We ran PET-OMAD-S+D3(BJ) (machine-learned potential) on cubic magnesium zinc sulfide (Mg3ZnS4) (Pm-3m) (-2.25% (001) biaxial strain) (remark: without LO-TO splitting) and found that its highest-frequency Γ mode without LO–TO splitting is 386 1/cm.
We ran SevenNet-0+D3(BJ) (machine-learned potential) on orthorhombic ZrSi2O6 (C222) (+3.6% (001) biaxial strain) and found that its V/N is 17.8 Å^3/atom.
We ran PBE+D3(BJ) on tetradymite-type Sb2SeTe2 (R-3m) (-0.75% (0001) biaxial strain) and found that its V/N is 29.5 Å^3/atom. In the lab, unstrained Sb2SeTe2 (R-3m) shows a volume of 30.32 Å³/atom (302 K, diffraction).
When orthorhombic HgMg3STe3 (Pmm2) (uniaxial [100] strain of +0.5%) is calculated with PBE0+D3(BJ)-ATM, the computed min. direct gap is 2.632 eV.
We ran DFT (PBEsol) on cubic lutetium dihydride (+1% (111) biaxial strain, out-of-plane dimension fixed) and found that its mean density of states in a window of roughly ±0.2 eV centred on E_F is 0.195 states/eV per atom, its avg. Fermi velocity v_F is 7.135 10⁵ m/s, its E(ε) − E(0) is 1.312 meV per atom and its direction-averaged in-plane stress σ_ip (positive for tension) is 2.404 GPa.
We ran DFT (PBE) on tetragonal calcium iron molybdenum antimonide (Ca2FeMoSb4) (P-4m2) (pressurized to 6 GPa) and found that its mean density of states in a window of roughly ±0.2 eV centred on E_F is 0.508 states/eV per atom, its spin polarization ratio near the Fermi energy is -9.31 % and its largest single-site spin moment (m_max) is 2.290 Bohr magnetons.
When orthorhombic lead titanium oxide (PbTiO4) (Cmmm) is calculated with DFT (PBE), the V/N is 12.7 Å^3/atom.
When Pb3HfSn2O9 (P4/mmm) is calculated with SevenNet-l3i5 (machine-learned potential), the V/N is 14.1 Å^3/atom.
We ran DFT (PBEsol) on rhombohedral lead zinc selenide (PbZnSe2) (R3m) and found that its orientationally averaged effective hole mass (harmonic average) is 0.453 m₀.
We ran PET-OMat-S (machine-learned potential) on monoclinic NiPt3Ge2Si2 (Pm) and found that its V/N is 15.3 Å^3/atom.
We ran PBE+D3(BJ) on monoclinic BiSbSe2Te (C2/m) (uniaxial [001] strain of -1%) and found that its E(ε) − E(0) is 0.514 meV per atom and its σ_uniaxial (tensile > 0) is -0.561 GPa.
When a 2D sheet of niobium tungsten sulfide (NbW2S6) (-2.4% uniaxial strain along the shortest lattice vector) is calculated with DFT (PBEsol), the mean density of states in a window of roughly ±0.2 eV centred on E_F is 0.420 states/eV per atom.
We ran MACE-MPA-0 (machine-learned potential) on orthorhombic intermetallic MnFeNi2 (Pmm2) (uniaxial [100] strain of -1.2%) and found that its E(ε) − E(0) is 1.076 meV per atom and its σ_uniaxial (tensile > 0) is -2.515 GPa.
We ran DFT (PBE) on monoclinic intermetallic TaW7 (C2/m) (-2.25% (001) biaxial strain) and found that its V/N is 15.8 Å^3/atom.
When Cu2MgHfO4 (P-3m1) is calculated with MACE-MPA-0 (machine-learned potential) (remark: without LO-TO splitting), the highest-frequency Γ mode without LO–TO splitting is 729 1/cm.
When InGaTe2 (I222) is calculated with DFT (PBEsol) (remark: doubtful: it includes the strain energy of another functional's geometry), the formation energy is -0.20 eV atom⁻¹.
When ScInO3 (R3c) is calculated with PW91 (remark: without LO-TO splitting), the highest-frequency Γ mode without LO–TO splitting is 612 1/cm.
We ran DFT (PBE) on bronze-phase titania and found that its V/N is 12.2 Å^3/atom. Measurements on TiO2 (P42/mnm) find a volume of 10.39 Å³/atom (diffraction).
When rhombohedral Sn2SSe (R-3m) is calculated with rSCAN (remark: doubtful: it includes the strain energy of another functional's geometry), the formation energy is -0.40 eV atom⁻¹.
We ran DFT (PBEsol) on Al8C4S3O (R3m) (+1.5% biaxial strain in the (0001) plane, other dimensions held) and found that its computed min. direct gap is 0.332 eV.
When Ba2ZrSnO6 (P4/mmm) is calculated with DFT (PBEsol) (remark: doubtful: it includes the strain energy of another functional's geometry), the formation energy is -2.95 eV atom⁻¹.
We ran PET-MAD-S 1.6 (machine-learned potential) on BaPbTi2O6 (Fm-3m) (at 16 GPa) and found that its V/N is 11.5 Å^3/atom.
When trigonal intermetallic CoPdPt (P3m1) (same cell size and shape as CoPdNi) is calculated with r2SCAN meta-GGA, the total magnetic moment per atom is 0.89 Bohr magnetons per atom.
When trigonal gallium indium aluminum phosphide (Ga2InAlP4) (P3m1) is calculated with DFT-LDA, the V/N is 21.2 Å^3/atom.